DFT results

Compound; Symmetry; System; Method; Result; measured
Rh₃GeBi₂; Cmc2₁; -; MS-PBEl; density of states within about 0.4 eV of the Fermi level 0.519 states/eV per atom; -
Mn4CuAl5; P4/mmm; neutral Mn vacancy (site 2 of 2), 40-atom cell, from the pure elements; GGA-PBEsol; formation energy 1.05 eV; -
PbKP; P6₃mc; -; HSE06; volume 31.5 Å³/atom; -
TaZrCrC₃; Imm2; Cl-for-C substitution (Cl_C) (site 3 of 3), on 1 of 15 sublattice sites; vdW-DF2; "density of states within about 0.4 eV of the Fermi level 0.358 states/eV per atom; spin polarisation near the Fermi level 17.41 %; net spin moment of the cell 8.379 μB; largest spin moment on one atom 2.089 μB"; -
MnK₂GeF₆(101̄0); R3̄; 3.5 Å thin film; MACE-MPA-0 (machine-learned potential); surface energy 0.25 J/m2; -
LiK₂Sb; Cmcm; -; HSE06; "theoretical widest gap near the Fermi level 1.368 eV; theoretical gap between filled and empty levels 1.368 eV"; -
Ge2As2Te5; P-3m1; -; SCAN+rVV10; "theoretical widest gap near the Fermi level 0.287 eV; theoretical gap between filled and empty levels 0.287 eV"; -
triclinic bismuth niobate; -; Au-for-Nb substitution (Au_Nb) (site 1 of 2), on 1 of 4 sublattice sites; BEEF-vdW; "theoretical widest gap near the Fermi level 1.006 eV; theoretical gap between filled and empty levels 0.760 eV"; BiNbO4 (P-1): optical gap = 3.36 eV (at an unstated temperature, by diffuse reflectance, on a polycrystal)